K3SiTe3 (C2/m): calculated and measured properties

### Volume
| source | value | notes |
|---|---|---|
| r2SCAN | 37.75 Å³/atom | calculated |
| r2SCAN+rVV10 | 36.57 Å³/atom | calculated |
| HSE06 | 38.17 Å³/atom | calculated |
| SevenNet-0 (machine-learned potential) | 39.14 Å³/atom | calculated |
| PBEsol | 36.42 Å³/atom | calculated |
| experiment | 37.13 Å³/atom | diffraction |

### Density
| source | value | notes |
|---|---|---|
| r2SCAN+rVV10 | 3.43 g/cm³ | calculated |
| PBEsol | 3.44 g/cm³ | calculated |
| r2SCAN | 3.32 g/cm³ | calculated |
| experiment | 3.37 g/cm³ | monoclinic, calculated from X-ray cell |
| experiment | 3.36 g/cm³ | monoclinic, directly measured |